Simulation summary

When Ni2GeS4 (Fd-3m, No. 227) ((001) biaxial strain, ε = -1.5%) is calculated with r2SCAN meta-GGA, the mean atomic volume is 16.6 Å^3/atom. When Hf6CO2 (P-31m) is calculated with DFT (PBEsol) (remark: without LO-TO splitting), the highest-frequency Γ mode without LO–TO splitting is 597 cm-1. We ran r2SCAN meta-GGA on WMo3N4 (C2/m, No. 12) (uniaxial strain ∥ [001]: -2%) and found that its mean atomic volume is 10.0 Å^3/atom. We ran DFT (PBEsol) on NbNi3 (P63/mmc) and found that its mean atomic volume is 11.9 Å^3/atom. When NbNi3 (Pmmn) is measured, the volume is 12.44 Å³/atom (diffraction). When RbMgNaTe2 (I-4m2, No. 119) is calculated with DFT (PBEsol), the formation energy from the elements is -0.91 eV atom⁻¹. We ran r2SCAN meta-GGA on W3MoO12 (I4mm) (-2.4% uniaxial strain along [100]) (remark: doubtful) and found that its 589 nm extinction coefficient is 0.451. When K2CoTe2 (Ibam, No. 72) (ferromagnetic (010) planes stacked antiferromagnetically) is calculated with DFT (PBEsol), the N(E) within ~0.4 eV of EF is 0.756 states/eV per atom, the largest atomic spin magnetic moment is 1.959 μB and the total energy with respect to the ferromagnetically initialised solution is -17.08 meV per Co atom. When spinel tricobalt tetraselenide is calculated with DFT (PBEsol), the frequency of the lowest Γ-point optical mode (negative values denote imaginary frequencies) is 94.59 cm-1. When tantalum phosphide (I4_1md, No. 109) is calculated with r2SCAN meta-GGA, the lattice parameter along the a axis is 3.321 angstrom, the lattice constant c is 11.42 angstrom, the crystal density is 11.18 g cm⁻³, the average nearest-neighbour interatomic distance is 2.526 angstrom, the shortest P nearest-neighbour distance is 2.526 angstrom and the first-shell P bond distance (max.) is 2.534 angstrom. In the lab, TaP (I41md) shows a = 3.317, c = 11.33 Å and a density of 11.1 g/cm³ (given as specific gravity). We ran DFT (PBEsol) on Pt2Pd8MgInGe2 (I4/mmm, No. 139) (+3.6% biaxial strain in (001), no Poisson relaxation) and found that its N(E) within ~0.4 eV of EF is 0.663 states/eV per atom, its E_strain is 40.63 meV/atom and its average of the two in-plane principal stresses (tension taken as positive) is 10.69 GPa. We ran MACE-MPA-0 (machine-learned potential) on Sc2TaMn3 (P4/mmm, No. 123) and found that its frequency of the lowest Γ-point optical mode (negative values denote imaginary frequencies) is 70.94 cm-1. We ran HSE06 hybrid DFT on VW2Se4Te2 (P3m1, No. 156) and found that its largest atomic spin magnetic moment is 1.309 μB. We ran PET-MAD-S 1.6 (machine-learned potential) on SbGa4PAs4 (R3m, No. 160) and found that its mean atomic volume is 24.2 Å^3/atom. When ErNiAs (F-43m, No. 216) is calculated with PET-OMat-S (machine-learned potential), the mean atomic volume is 18.5 Å^3/atom. We ran HSE06 hybrid DFT on CoAuCu4Sn6 (P-3m1) and found that its N(E) within ~0.4 eV of EF is 0.314 states/eV per atom. When TiMnV4Mo2 (Pmmn) is calculated with r2SCAN meta-GGA, the first-shell Ti bond distance (max.) is 3.095 angstrom. When C12F8N4O2 (C2/m, No. 12) is calculated with rVV10 (remark: doubtful), the directional harmonic mean hole mass ⟨1/mh*⟩⁻¹ is 4.269 m₀. We ran r2SCAN+D3(BJ) on silicon tetrafluoride (C2/c, No. 15) and found that its electron effective mass is 0.63 m₀. When WMoP2As2 (Cm) (+0.75% biaxial strain in the (010) plane) is calculated with r2SCAN meta-GGA, the first-shell As bond distance (max.) is 2.644 angstrom and the strain perpendicular to the (010) plane is -0.471 %. When Cu3Rh2PtNi2 (Cm, No. 8) is calculated with PET-OMat-S (machine-learned potential), the B0 is 186 GPa. When Co3Zn2B2 (Cmmm, No. 65) (ferromagnetic (001) planes stacked antiferromagnetically) is calculated with HSE06 hybrid DFT (remark: doubtful: the cell isn't fully relaxed), the magnetic moment is 0.00 μ_B/atom. When Se (C2/c) is calculated with TASK, the electron effective mass is 0.37 m₀. We ran N12 on Hg2Zn3S2Te3 (R3m, No. 160) (uniaxial strain ∥ [1-100]: +1.5%) and found that its mean atomic volume is 27.3 Å^3/atom. We ran r2SCAN+D3(BJ) on zirconium trisulfide (Cmcm, No. 63) (uniaxial strain ∥ [001]: +1%) and found that its mean atomic volume is 21.3 Å^3/atom.